With GGA-PBEsol, we obtain for a monoclinic GaNbSi2(001) slab (P2_1) (5.0 Å film) a WF of 4.69 eV. Calculations on a sheet of delta-GaSe (P63mc) (1 layer) with PBE+D3(BJ) yield an energy of cleavage of 0.30 J m⁻². With LDA, we obtain for the point defect Ta_W in α-WB (25% Ta) a lattice parameter a of 3.113 angstrom, a unit-cell edge length c of 16.95 angstrom, an average distance from the dopant site to its 7 nearest neighbors of 2.358 angstrom and a relative variation of the volume per atom of 1.821 %. Calculations on the (11-20) surface of Ga2BSbAs2 (P3m1) (9.7 Å film) with GGA-PBEsol yield a conduction band minimum below the vacuum level of 4.27 eV. With HSE06@PBE, we obtain for a two-dimensional (2D) nanosheet of orthorhombic WMoTe4 (Pmma) (3 layers) a calculated band-gap energy of 1.27 eV. With PBE0@PBE, we obtain for cubic Ba2AgSb (Fm-3m) a calculated band-gap energy of 0.93 eV. With r2SCAN+D4, we obtain for a sheet of alpha-MgCl2 (R-3m) (2 layers) a conduction band minimum below the vacuum level of 1.76 eV. Calculations on monoclinic Cd4Se2STe (Pm) with GGA-PBEsol yield a G_Hill of 15.67 GPa, a Young's modulus (Voigt–Reuss–Hill average) of 42.69 GPa, a highest zone-center phonon frequency of the computed cell of 262.3 1/cm, a formation energy referenced to the Pmm2 phases of Cd4Se3Te and Cd4S3Te of 2.967 meV per atom, a Poisson's ratio from the Hill-averaged bulk and shear moduli of 0.362 and an aggregate compressional wave velocity V_P of 3.601 km s⁻¹. Calculations on P substituting for B in TiB (Pnma) (1 in 16) with GGA-PBEsol (remark: doubtful: it includes the strain energy of another functional's geometry) yield a substitutional energy of -0.76 eV. Calculations on delta′-NbN (P6_3/mmc) with GGA-PBEsol yield a near-Fermi-level density of states (DOS, window half-width ≈ 0.4 eV) of 0.209 states/eV per atom. With r²SCAN, we obtain for a sheet of ZrSeTe (P3m1) (2 layers) (remark: doubtful) a WF of 4.98 eV. Calculations on a two-dimensional (2D) nanosheet of SnPtS4 with GGA-PBE yield a conduction band minimum below the vacuum level of 4.79 eV. Calculations on Fe2Te3S (Pm) with r²SCAN (remark: doubtful: it includes the strain energy of another functional's geometry) yield a formation energy referenced to the Pnnm phases of FeTe2 and FeS2 of 101.3 meV per atom. Calculations on orthorhombic Ga3Sb2P (Imm2) with r²SCAN yield a volume of 25.7 Å3/atom. With rev-vdW-DF2, we obtain for the point defect As_Te (next to 3 Bi) in trigonal Ge2SbBiTe5 (P3m1) (5% As) a calculated maximum gap around the Fermi energy of 0.386 eV and a calculated energy gap between occupied and unoccupied states of 0.000 eV. With r²SCAN, we obtain for monoclinic Sn2Si3Ge5C10 (C2) a volume of 12.2 Å3/atom. With MACE-MPA-0 (machine-learned potential), we obtain for monoclinic In3GaSc2N6 (Cm) a G_Hill of 48.48 GPa, a Young's modulus (Voigt–Reuss–Hill average) of 128.0 GPa, a highest zone-center phonon frequency of the computed cell of 605.3 1/cm, a Poisson's ratio from the Hill-averaged bulk and shear moduli of 0.320, an aggregate compressional wave velocity V_P of 5.776 km s⁻¹ and a polycrystalline transverse sound velocity of 2.971 km s⁻¹. With GGA-PBE, we obtain for the point defect O_i^{0} in rhombohedral TaNbC2 (R-3m) (32-atom cell) a near-Fermi-level density of states (DOS, window half-width ≈ 0.4 eV) of 0.320 states/eV per atom. Calculations on Co substituting for Pt in SrPdPtAs2 (Cmme) (1 in 6) with GGA-PBEsol yield a lattice parameter a of 6.224 angstrom, a lattice parameter b of 6.239 angstrom, a unit-cell edge length c of 9.893 angstrom, an average distance from the dopant site to its 5 nearest neighbors of 2.333 angstrom and a relative variation of the volume per atom of -1.753 %. With GGA-PBEsol, we obtain for the (110) surface of InBi (F-43m) (11.8 Å film) a near-Fermi-level density of states (DOS, window half-width ≈ 0.2 eV) of 0.040 states/eV per atom. Calculations on a tetragonal Ni3Fe(100) slab (I4/mmm) (5.2 Å film) with SevenNet-0 (machine-learned potential) yield a specific surface energy of 2.05 J m⁻². With GGA-PBEsol, we obtain for Hf5ScFeSb2 (Amm2) a mass per unit volume of 11.33 g/cm^3, an average nearest-neighbor distance ⟨d_NN⟩ of 2.735 angstrom, a lattice parameter a of 3.591 angstrom, a lattice parameter b of 13.37 angstrom, a unit-cell edge length c of 7.554 angstrom and a mean Sc–neighbor distance (2 nearest neighbors) of 2.724 angstrom. With LAK, we obtain for the (010) surface of demicheleite-(I) (BiSI) (Pnma) (8.3 Å film) (remark: doubtful: it includes the strain energy of another functional's geometry) a specific surface energy of 0.24 J m⁻². In the lab, Se (P21/c) shows a volume of 29.25 Å³/atom (150 K, diffraction). With GGA-PBE, we obtain for Se (C2) (remark: doubtful: it relaxed to a cell whose proportions differ from the given one's by over 8%) a volume of 29.6 Å3/atom. Calculations on a monoclinic TiPdSi2(010) slab (P2_1/m) (7.0 Å film) with GGA-PBEsol yield an average nearest-neighbor distance ⟨d_NN⟩ of 2.414 angstrom, a vertical distance between the film's topmost and bottommost nuclei of 5.659 angstrom and a minimum atomic pair distance r_min of 2.315 angstrom. Calculations on the (10-10) surface of NiZnSn2 (P-3m1) (14.4 Å film) with LDA (remark: doubtful: it includes the strain energy of another functional's geometry) yield a specific surface energy of 1.03 J m⁻². With PBEsol+D3(BJ), we obtain for a sheet of NaBiCl4 an ionization potential of 7.55 eV. Calculations on a trigonal AuCuSn2(11-20) slab (P-3m1) (4.3 Å film) with PET-OMat-S (machine-learned potential) yield a specific surface energy of 0.64 J m⁻². With GGA-PBE, we obtain for a wurtzite CuI(10-10) slab (7.4 Å film) an average nearest-neighbor distance ⟨d_NN⟩ of 2.559 angstrom, a vertical distance between the film's topmost and bottommost nuclei of 5.249 angstrom and a minimum atomic pair distance r_min of 2.522 angstrom. With PBEsol+D3, we obtain for a two-dimensional (2D) nanosheet of In3Sb3SeS2Te6 (remark: doubtful) a conduction band minimum below the vacuum level of 4.99 eV. Calculations on orthorhombic WMoN (Imma) with MACE-MPA-0 (machine-learned potential) yield a ΔH_f of -0.21 eV per atom. With revTPSS, we obtain for the point defect Y_Ag^{0} in CsCl-type AgY (32-atom cell, Y-rich) (remark: doubtful: it includes the strain energy of another functional's geometry) an energy of formation of 1.07 eV.